Benchmark for KHCO2 (Cmcm)

Formation energy
- experiment: -679.7 kJ/mol, or -1.409 eV/atom (formation enthalpy, 298.15 K, critically evaluated thermochemical data)
- calculated, DFT (LDA): -1.509 eV/atom
- calculated, DFT-PBEsol: -1.333 eV/atom
- calculated, SevenNet-l3i5 (machine-learned potential): -1.324 eV/atom
- calculated, vdW-DF-cx: -1.447 eV/atom
- calculated, MACE-MPA-0+D3(BJ) (machine-learned potential): -1.482 eV/atom
- calculated, DFT-r2SCAN: -1.378 eV/atom
- calculated, r²SCAN+D3(BJ): -1.42 eV/atom
- calculated, the RPA on formation and cohesion (on r²SCAN's orbitals): -1.39 eV/atom
- calculated, SevenNet-0 (machine-learned potential): -1.362 eV/atom
- calculated, DFT-HSE06: -1.342 eV/atom